Calculated properties

Measurements on Cu2CdGeS4 (Pmn21) find a = 7.702, b = 6.549, c = 6.293 Å (orthorhombic wurtzite-like, diffraction, on the paper's own axes). LAK predicts that wurtzite-stannite copper cadmium germanium sulfide (Pmn2_1) has a lattice parameter a of 7.827 Å, a cell parameter along the b axis of 6.663 Å and a c of 6.397 Å.

r2SCANh predicts that awaruite (FeNi3) has a bulk modulus of 196 GPa.

Measurements on NbCr2 (Fd-3m) find a bulk modulus of 229.4 GPa (experiment quoted from Chu et al. 1995). BLYP gives C15 NbCr2 a bulk modulus of 209 GPa.

Experimentally, Sn2P2Se6 (P21/c) has a band gap of 1.73 eV (single crystal). HSE06 predicts that monoclinic tin hexaselenohypodiphosphate (Sn2P2Se6) (P2_1/c) has a calculated band gap E_g of 1.94 eV.

Measurements on Rb3Ti3O(PO4)3(P2O7) (Pca21) find a = 18.297, b = 6.304, c = 14.794 Å (orthorhombic, single crystal, 296.15 K, single-crystal XRD, on the paper's own axes). HSEsol predicts that orthorhombic Rb3Ti3O(PO4)3(P2O7) (Pca2_1) has a lattice parameter a of 18.247 Å, a cell parameter along the b axis of 6.269 Å and a c of 14.738 Å.

In the lab, BaTm2ZnO5 (Pnma) shows a static permittivity of 16.1 (at 9.9 GHz). revPBE+D3 predicts that BaTm2ZnO5 (Pnma) has a static ε_r of 19.9.

Experimentally, LaNbO4 (C2/c) has a static permittivity of 20 (ceramic, microwave frequency). PBEsol gives fergusonite lanthanum orthoniobate a static ε_r of 23.9.

When AlSb (F-43m) is measured, the zone-centre TO phonon is 318 cm⁻¹ (ZnS structure, infrared reflectivity oscillator fit). vdW-DF2 predicts that cubic aluminium antimonide (AlSb) (F-43m) has a Γ-point TO mode frequency of 286 cm-1.

As measured, SrO2 (I4/mmm) has a = 3.57, c = 6.63 Å (tetragonal, X-ray diffraction). vdW-DF2 gives tetragonal strontium dioxide (SrO2) (I4/mmm) a lattice parameter a of 3.617 Å and a c of 6.905 Å.

In experiments on CaF2 (Fm-3m), the shear modulus is 42.5 GPa (fluorite), the Young's modulus is 103 GPa, the Poisson's ratio is 0.29 (fluorite), the C11 is 164.4 GPa (single crystal, 293 K, ultrasonic) and the C12 is 44.8 GPa (single crystal). r2SCAN+D4 gives α-calcium difluoride a polycrystalline shear modulus G of 44.8 GPa, a Young's modulus of a randomly oriented polycrystal of 116 GPa, an isotropic Poisson's ratio of 0.288, an elastic constant C11 of 174 GPa, an elastic constant C12 of 49.6 GPa and an elastic constant C13 of 49.6 GPa.

Measurements on ZrSi (Pnma) find a volume of 17.41 Å³/atom (diffraction). B3LYP gives FeB-type zirconium monosilicide a cell volume per atom of 18.1 Å3/atom.

SCAN predicts that cubic HoRh (Pm-3m) (remark: 4f moments left out) has a magnetic moment of 0.00 μB per atom.

Experimentally, Pd2MnSn (Fm-3m) has a saturation moment per atom of 1.058 μB (saturation magnetisation). r2SCAN+rVV10 predicts that Pd2MnSn (Fm-3m) has a magnetic moment of 1.09 μB per atom.

As measured, YNiC2 (Cm) has a Debye temperature of 620 K (polycrystal, calorimetric, relaxation calorimetry). PBE gives orthorhombic YNiC2 (Amm2) a longitudinal sound speed c_l of 6.98 km/s, a shear-wave speed of 4.06 km/s and a T_Debye of 577 K.

r2SCAN+D3 predicts that monoclinic K3Nb2AsSe11 (Cc) has an E_form of -0.86 eV/atom.

As measured, NaNO2 (Imm2) has a highest zone-centre phonon of 1327 cm⁻¹ (powder, Raman). rev-vdW-DF2 gives NaNO2 (Imm2) (remark: without LO-TO splitting) a top zone-centre optical mode of 1308 cm-1.